* orthorhombic MnPtGe2O6 in Cmmm, no. 65: r²SCAN density ρ 7.80 g/cm3, ΔE vs. competing phases 185 meV/atom, cohesive energy (E_coh) 4.88 eV/atom, total DOS at the Fermi energy 0.06 per eV per atom
* monoclinic Fe6O(PO4)4(OH)2·H2O in C2, no. 5: r²SCAN+U magnetic moment 0.00 μB per atom
* MnSeO3 in Pnma: r²SCAN+U fit to orders spin-wave bandwidth (total-energy mapping method) 6 meV, Weiss temperature θ from a fit to spin-configuration energies -55 K, magnon velocity from energy mapping 2.1 km s⁻¹, MFA antiferromagnetic transition temperature T_N by energy-mapping analysis 53 K [lab value: Curie-Weiss temperature = -80 K (orthorhombic, distorted perovskite type)]
* Mg4Mn2As2Te3 in R-3m: r²SCAN+rVV10 magnetic moment 0.00 μB per atom
* orthorhombic KAg2SbS4 in I222, no. 23: r²SCAN+rVV10 magnetic moment 0.00 μB per atom
* triclinic HgCr(BF4)2 in P-1, no. 2: r²SCAN+rVV10 magnetic moment 0.00 μB per atom
* HfZrIr in Pnma: r²SCAN cell volume per atom 20.2 Å3/atom
* orthorhombic Pb2MgF6 (lead magnesium fluoride) in Imm2, no. 44: HSE magnetic moment 0.00 μB per atom
* CeAsS in P4/nmm: GGA-PBEsol density ρ 6.58 g/cm3, total DOS at the Fermi energy 1.80 per eV per atom
* monoclinic Na2PdO2 (sodium palladium oxide) in C2/m, no. 12, no spin: r²SCAN+rVV10 enthalpy of formation -1.23 eV/atom
* tetragonal KNaMn2As2 (potassium sodium manganese arsenide) in P4/nmm, no. 129: r²SCAN magnetic moment 0.00 μB per atom
* hexagonal Ti3Fe3SiAs2 in P-62m, no. 189, transition: Néel: PBE linear response θ_CW (linear response) 152 K
* Sc4(SO4)5(S2O3) in P1: r²SCAN magnetic moment 0.00 μB per atom
* Th3P4 in I-43d: r²SCAN density ρ 8.35 g/cm3, ΔE vs. competing phases -97 meV/atom, cohesive energy (E_coh) 6.11 eV/atom [lab value: density = 8.56 g/cm³]
* tetragonal Tl2CdSnTe4 (thallium cadmium tin telluride) in I-42m, no. 121: GGA-PBEsol cell volume per atom 31.3 Å3/atom [lab value: volume = 32.02 Å³/atom (175 K, diffraction)]
* TbHfNiSb4 in Pmm2: the learned potential PET-OMat, at its own relaxed structure and not DFT's volume after relaxation with a machine learning potential 23.60 Å3/atom, formation energy ΔE_f with structures relaxed and evaluated by a machine-learned interatomic potential -0.545 eV/atom, MLIP energy above competing phases (MLIP-relaxed structures) 52 meV/atom